r2SCAN predicts that Sr4CdSi7 (C2, no. 5) has an atomic volume of 23.5 Å³ per atom. r²SCAN+rVV10 gives wurtzite GeSi (P63mc, no. 186) an E_f of 0.03 eV atom⁻¹. r2SCAN gives Ac3Os (P6322, no. 182) an E_f of -0.07 eV atom⁻¹. HSE06 gives Sc3InO6 (Ia-3, no. 206) a calculated Eg (direct) of 4.76 eV. r²SCAN+rVV10 gives InAl3Sb4 (P3m1) a rigidity modulus of 29 GPa and a Young's modulus of 73 GPa. r2SCAN gives MgPtO3 (R3c, no. 161) (temperature: 300) a max. principal κL (300 K, BTE, r2SCAN) of 45.52 W/(m·K), an isotropic average of the lattice thermal conductivity tensor at 300 K without isotopic disorder (phonon Boltzmann equation, r2SCAN meta-GGA) of 40.28 W/(m·K), a four-phonon scattering fraction for heat-carrying modes at 300 K from the Boltzmann transport equation with r2SCAN of 2.6 %, a r2SCAN BTE mean free path Λ50 at 50% thermal conductivity accumulation at 300 K of 131.1 nm, an a-axis lattice thermal conductivity at 300 K (r2SCAN, phonon BTE) of 36.69 W/(m·K) and a b-axis lattice thermal conductivity at 300 K from the Boltzmann transport equation with r2SCAN of 36.69 W/(m·K). r2SCAN predicts that MgSi8C8 (P-6m2, no. 187) (temperature: 300) has an isotropic average of the lattice thermal conductivity tensor at 300 K without isotopic disorder (phonon Boltzmann equation, r2SCAN meta-GGA) of 108.67 W/(m·K), a four-phonon scattering fraction for heat-carrying modes at 300 K from the Boltzmann transport equation with r2SCAN of 4.9 % and a r2SCAN BTE mean free path Λ50 at 50% thermal conductivity accumulation at 300 K of 87.5 nm. r2SCAN predicts that the (100) facet of β-NaFeO2-type magnesium tin nitride has a surface energy σ of 1.78 J m-2. r²SCAN+U gives Ag2MoO4 (silver orthomolybdate) (Fd-3m, no. 227) an atomic volume of 14.4 Å³ per atom. As measured, it has a volume of 14.45 Å³/atom (298 K, diffraction). PBEsol gives Ti2V7Ag3Cd4 (P4/mmm, no. 123) an atomic volume of 15.7 Å³ per atom. Boltzmann equation in r²SCAN+U predicts that CuO (copper monoxide) (P42/m, no. 84) (temperature: 300) has an average phonon linewidth-to-frequency ratio at 300 K from the Boltzmann transport equation with r2SCAN+U of 0.92 % and an off-diagonal share of the phonon thermal conductivity at 300 K in an r2SCAN+U BTE calculation of 1.60 %. r2SCAN predicts that Ca6NbO8 (Cmmm) has a bulk modulus B0 of 110 GPa. r2SCAN gives CaHfNi2Sb2 (I-42d, no. 122) a bulk modulus B0 of 98 GPa. r²SCAN+rVV10 predicts that Ca2CuOI6 (C2/m, no. 12) (nonmagnetic calculation) has an E_f of -1.13 eV atom⁻¹. r2SCAN predicts that the (111) surface of pyrochlore Pb2Ta2O7 (Fd-3m) has a surface energy σ of 0.62 J m-2. r2SCAN predicts that the (110) facet of VW3 (Pm-3n, no. 223) has a surface energy σ of 3.52 J m-2. r2SCAN gives the (110) surface of ZnBe2N2 (Cmc21) an E_vac − E_VBM of 6.12 eV. HSE06 gives Mg2CdAs2 (Fdd2, no. 43) (carriers: both) a minimum vertical separation between the two highest valence bands near the VBM (HSE06) of 0.09 eV and a larger of the electron and hole density-of-states effective masses (HSE06) of 0.58 mₑ. r²SCAN+DMFT at 600 K, paramagnetic, with an assumed rate for phonons gives RuVO4 (P21, no. 4) (double counting: following, bands: r2scan, kelvin: 600) a DMFT resistivity at 600 K of 418 micro-ohm cm. r2SCAN predicts that LaSeS (P4bm) has a mass density of 5.63 g/cm^3, a decomposition energy (negative if stable) of -10 meV/atom and an E_coh of 5.23 eV atom⁻¹. r2SCAN gives CsBaVO4 (Pnma, no. 62) an atomic volume of 18.4 Å³ per atom. r²SCAN+U with independent particles and HSE06's gap, at long wavelengths gives FeO (iron monoxide) (Ama2, no. 40) (gap: HSE06, wavelength: 633, thickness: 200) a n(0) (IPA) of 2.08 and a static birefringence Δn (IPA) of 0.061. As measured, FeO (wüstite, Fm-3m) has a refractive index of 2.32 (at 589 nm). r²SCAN+U predicts that Cs4FeRuO6 (Amm2, no. 38) has an atomic volume of 23.2 Å³ per atom. r2SCAN predicts that Pt16Sn16S15 (R3, no. 146) (temperature: 600, grain: 50) has a max. principal κL (600 K, BTE, r2SCAN) of 2.98 W/(m·K), an isotropic average of the lattice thermal conductivity tensor at 600 K without isotopic disorder (phonon Boltzmann equation, r2SCAN meta-GGA) of 2.59 W/(m·K), a four-phonon scattering fraction for heat-carrying modes at 600 K from the Boltzmann transport equation with r2SCAN of 6.1 %, a r2SCAN BTE mean free path Λ50 at 50% thermal conductivity accumulation at 600 K of 82.8 nm, an a-axis lattice thermal conductivity at 600 K (r2SCAN, phonon BTE) of 2.37 W/(m·K) and a b-axis lattice thermal conductivity at 600 K from the Boltzmann transport equation with r2SCAN of 2.37 W/(m·K). r²SCAN+rVV10, from the optical spectrum gives Ba3Bi4O12 (Im-3m, no. 229) a plasma frequency ωp of the free electrons of 3.16 eV. HSE06 gives NaBiTeSe (F-43m) a calculated Eg (direct) of 2.02 eV. r2SCAN predicts that kesterite Ag2FeSnS4 has a bulk modulus B0 of 60 GPa. r²SCAN+D4 gives SiTeO4 (P21/m, no. 11) an E_f of -2.02 eV atom⁻¹. an index that was given by hand gives Ba4Zn3Ga5 (P-6m2, no. 187) (gap: HSE06) (remark: with an index that was given by hand) a mask's best-focus shift between two pitches of 6.3 nm, a film thickness required to reach an optical density of 3 at 193 nm of 59 nm, a photomask dense-line image contrast of 96.6 %, a film refractive index at 193 nm of 1.80 and a film extinction coefficient at 193 nm of 1.80. r²SCAN+U gives perovskite manganese metatitanate an atomic volume of 10.3 Å³ per atom. In experiments on MnTiO3 (R-3), the volume is 10.89 Å³/atom (diffraction). r2SCAN predicts that the (211) surface of YTcRu (Amm2) has a surface energy σ of 2.04 J m-2. r2SCAN gives AuCu3-type ScGa3 a r2SCAN square-wire resistivity ρ (w = 8 nm, T = 300 K) of 25.3 micro-ohm cm.